First-principles data

formula	symmetry	system	functional	remark	result	measured
MgAu2SiS2TeSe	Cc	-	MS2	-	density of states within about 0.4 eV of the Fermi level 0.280 states/eV per atom	-
MoNb2Ru	No. 123	-	LDA	-	density of states within about 0.2 eV of the Fermi level 0.506 states/eV per atom; mean Fermi velocity 3.735 10⁵ m/s	-
SrCa3Cu4	P3m1	-2% uniaxial strain along [1-100]	GGA-PBEsol	-	volume 26.4 Å³/atom	-
Al2In2NP3	No. 156	in the unit cell of Ga2Al2NP3	HSE	-	theoretical smallest direct gap 0.278 eV	-
SnPb9Si2	P-4m2	-	r²SCAN	-	density 7.576 g/cm³; mean distance to the nearest neighbour 2.862 Å; lattice constant a 4.676 Å; lattice constant c 20.45 Å; mean distance from the Pb site to its 4 nearest neighbours 2.925 Å	-
cubic cesium lead bromide	-	uniaxial strain ∥ [001]: -3%	GGA-PBEsol	-	hole mass (harmonic mean over directions) 0.120 m_e; energy relative to the unstrained cell 6.543 meV/atom; uniaxial stress, positive in tension -1.798 GPa	unstrained CsPbBr3 (Pnma): hole mass 0.26 m_e (angle-resolved photoelectron spectroscopy)
ordered ZnSe0.125Te0.875	No. 25	-	Stillinger-Weber (force field)	without LO-TO splitting	top optical phonon 301 cm-1	-
Ag5Au5Pt2	No. 47	uniaxial strain ∥ [010]: +2%	EAM (force field)	-	energy relative to the unstrained cell 1.185 meV/atom; uniaxial stress, positive in tension 1.159 GPa	-
diyttrium carbide electride	No. 166	(10-10) plane strained biaxially by -0.75%	BEEF-vdW	-	density of states within about 0.2 eV of the Fermi level 0.901 states/eV per atom; mean Fermi velocity 2.108 10⁵ m/s; energy relative to the unstrained cell 1.070 meV/atom; mean in-plane stress, positive in tension -1.009 GPa	-
Y3TaO7	Cmcm	-2% biaxial strain in the (010) plane	PET-OMat-S (machine-learned potential)	-	energy relative to the unstrained cell 10.75 meV/atom; mean in-plane stress, positive in tension -6.581 GPa	-
Cu3Sn	No. 194	(11-20)-plane biaxial strain: +2.4%, cell clamped out of plane	r²SCAN	-	energy relative to the unstrained cell 12.19 meV/atom; mean in-plane stress, positive in tension 5.697 GPa	-
Fe2Ir2Si2TiZr	No. 115	-	GGA-PBEsol	-	density of states within about 0.2 eV of the Fermi level 0.464 states/eV per atom	-